InGaNAs (P3m1)
functional: DFT-PBEsol
lattice constant a: 3.713 Å
lattice constant c: 12.66 Å
density: 6.010 g/cm³
mean distance to the nearest neighbour: 2.191 Å

elemental mercury (Hg) (P6/mmm, #191), -0.8% [0001] uniaxial strain
functional: DFT-r2SCAN
lattice constant a: 5.457 Å
lattice constant c: 3.177 Å
density: 12.20 g/cm³
mean distance to the nearest neighbour: 3.160 Å
shortest distance from Hg to its first shell of neighbours: 3.151 Å
longest distance from Hg to its first shell of neighbours: 3.529 Å
experiment: unstrained Hg (solid, R-3m): density 14.19 g/cm³ (solid, below melting point)

LiZn3B (P6/mmm)
functional: DFT-PBE
lattice constant a: 5.294 Å
lattice constant c: 5.729 Å
density: 5.108 g/cm³
mean distance to the nearest neighbour: 2.332 Å
shortest distance from Li to its first shell of neighbours: 2.865 Å
longest distance from Li to its first shell of neighbours: 3.083 Å

intermetallic RuFe<sub>2</sub>Ni (P4/mmm, #123), at a pressure of 15 GPa
functional: DFT-PBE
lattice constant a: 2.962 Å
lattice constant c: 5.174 Å
density: 9.930 g/cm³
mean distance to the nearest neighbour: 2.429 Å
shortest distance from Ni to its first shell of neighbours: 2.412 Å
longest distance from Ni to its first shell of neighbours: 2.962 Å

GeZn<sub>2</sub>PSb (P4mm, #99), at a pressure of 3 GPa
functional: DFT-PBE
lattice constant a: 3.890 Å
lattice constant c: 7.016 Å
density: 5.571 g/cm³
mean distance to the nearest neighbour: 2.659 Å
shortest distance from Zn to its first shell of neighbours: 2.596 Å
longest distance from Zn to its first shell of neighbours: 2.961 Å

Cd2SeTe (R3m)
functional: DFT-PBEsol
lattice constant a: 4.451 Å
lattice constant c: 21.80 Å
density: 5.748 g/cm³
mean distance to the nearest neighbour: 2.681 Å
shortest distance from Te to its first shell of neighbours: 2.774 Å
longest distance from Te to its first shell of neighbours: 2.810 Å

TiVSiGe (Pm, #6), (010) in-plane biaxial strain of +1.6%
functional: DFT-PBEsol
lattice constant a: 2.845 Å
lattice constant b: 3.605 Å
lattice constant c: 5.737 Å
density: 5.777 g/cm³
mean distance to the nearest neighbour: 2.505 Å
shortest distance from Ge to its first shell of neighbours: 2.542 Å

tungsten molybdenum nitride (WMoN<sub>2</sub>) (P3m1, #156), (0001) in-plane biaxial strain of -1.2%
functional: DFT-PBE
lattice constant a: 2.900 Å
lattice constant c: 19.23 Å
density: 10.95 g/cm³
mean distance to the nearest neighbour: 1.999 Å
shortest distance from Mo to its first shell of neighbours: 1.988 Å
longest distance from Mo to its first shell of neighbours: 2.058 Å

chalcopyrite copper gallium selenide (I-42d, #122)
functional: DFT (LDA)
lattice constant a: 5.525 Å
lattice constant c: 10.99 Å
density: 5.764 g/cm³
mean distance to the nearest neighbour: 2.373 Å
experiment: a = 5.618 Å, density 5.56 g/cm³ (chalcopyrite)

CuAl2-type dimolybdenum boride
functional: DFT-r2SCAN
lattice constant a: 5.545 Å
lattice constant c: 4.755 Å
density: 9.209 g/cm³
mean distance to the nearest neighbour: 2.378 Å
experiment: a = 5.54, c = 4.74 Å (CuAl2 type (C16)), density 9.3 g/cm³

intermetallic V<sub>2</sub>Al (P4<sub>2</sub>/mnm, #136), (001) in-plane biaxial strain of -2.4%
functional: DFT-PBE
lattice constant a: 9.167 Å
lattice constant c: 4.849 Å
density: 5.252 g/cm³
mean distance to the nearest neighbour: 2.470 Å
shortest distance from Al to its first shell of neighbours: 2.520 Å
longest distance from Al to its first shell of neighbours: 2.871 Å

Pb<sub>2</sub>SbVO<sub>6</sub> (Pmm2, #25)
functional: DFT-PBEsol
lattice constant a: 3.983 Å
lattice constant b: 7.793 Å
lattice constant c: 4.647 Å
density: 7.864 g/cm³
mean distance to the nearest neighbour: 2.004 Å